{"formula": "mullite-type BiMn2O5", "measured": "a = 7.53, b = 8.528, c = 5.754 Å (orthorhombic Pbam, phase P1 (magnetic ground state), 10 K, synchrotron powder XRD, on the paper's own axes)", "xc": "r2SCAN+D4", "a [Å]": 7.499, "lattice parameter b [Å]": 8.536, "lattice constant c [Å]": 5.723}
{"formula": "KNb3O8", "sg": "Cmcm", "xc": "r2SCANh", "remark": "without LO-TO splitting", "highest-frequency Γ mode without LO–TO splitting [cm-1]": 1013}
{"formula": "δ′-LiAl3", "sg": "Pm-3m", "xc": "BEEF-vdW", "bulk modulus B [GPa]": 68}
{"formula": "chalcopyrite CdSnAs2", "measured": "Young's modulus 75 GPa", "xc": "PBE+D3", "isotropic shear modulus [GPa]": 22.8, "isotropic Young's modulus [GPa]": 59.9, "isotropic Poisson's ratio": 0.312, "C11 [GPa]": 72.6, "C12 [GPa]": 43.5, "C13 [GPa]": 43.6}
{"formula": "rock-salt RbH", "sg": "Fm-3m", "measured": "a = 6.04 Å (NaCl type (B1))", "xc": "HSE06 hybrid DFT", "a [Å]": 6.020}
{"formula": "Sr2Bi2O5", "sg": "Pnma", "case": "geometry: r2SCAN", "xc": "LC-ωPBE", "calculated smallest direct gap [eV]": 7.98}
{"formula": "ulexite (NaCaB5O6(OH)6·5H2O)", "xc": "LAK", "C33 [GPa]": 70.9, "C44 [GPa]": 19.3, "C66 [GPa]": 13.6}
{"formula": "NaVSi2O6", "sg": "C2/c", "xc": "optB88-vdW", "isotropic shear modulus [GPa]": 68.0, "isotropic Young's modulus [GPa]": 170, "isotropic Poisson's ratio": 0.252, "C11 [GPa]": 222, "C12 [GPa]": 88.5, "C13 [GPa]": 52.4}